Calculated properties

Crystal & Space group & Case & experiment & Theory & Remark & Calculated band gap [eV] \\
\hline
GeO$_8$Si$_3$ & P2/m, monoclinic & under uniaxial strain of -3.6% in the [100] direction & - & PBE0 & - & 6.4 \\
CCrNTi & Cm, monoclinic & under biaxial strain of -1.5% in the (001) plane & - & DFT-PBEsol & - & 0.0 \\
Al$_2$CuNi$_2$Pt & P$\bar{4}$m2, tetragonal & at 20 GPa & - & DFT-r2SCAN & - & 0.0 \\
BiSbTe3 & R3m & - & - & DFT (LDA) & doubtful: the gap is so narrow that the bands may be crossed or inverted & 0.0 \\
BiRuV2O6 & R3 & - & - & WC & not the ground state & 0.0 \\
La3YO6 & Pm & -1.5% biaxial strain in the (001) plane & - & SCAN & - & 4.1 \\
AlHf & P$\bar{6}$m2, hexagonal & at the lattice parameters of TiAl & - & DFT-r2SCAN & - & 0.0 \\
BaO$_9$Sr$_2$Ti$_3$ & P$\bar{3}$m1, trigonal & under biaxial strain of +1.5% in the (0001) plane & - & DFT-HSE06 & - & 3.1 \\
Cu2ZnSnS4 & I-4 & +3% biaxial strain in the (001) plane & - & B3LYP & - & 1.4 \\
SSe$_5$Sn$_3$ & P3m1, trigonal & - & SSe5Sn3 (alloy, P-3m1): optical gap = 1.41 eV (300 K, piezoreflectance) & DFT-r2SCAN & - & 0.7 \\
AuCoSn2 & P3m1 & +1.5% biaxial strain in the (0001) plane & - & DFT-r2SCAN & - & 0.0 \\
MoTaTe$_4$ & P$\bar{3}$m1, trigonal & - & - & r2SCAN+rVV10 & - & 0.0 \\
SnTe$_3$Zn$_2$ & P3m1, trigonal & - & - & HSE06@PBE & - & 1.1 \\
B2 PdTi & Pm$\bar{3}$m, cubic & - & - & DFT (LDA) & - & 0.0 \\
Cs$_2$F$_6$LaNa & Fm$\bar{3}$m, cubic & - & - & PBE0@PBE & - & 9.4 \\
cubic thallium bromide & Pm$\bar{3}$m, cubic & - & band gap = 2.68 eV (CsCl type, indirect) & B3PW91 & - & 3.1 \\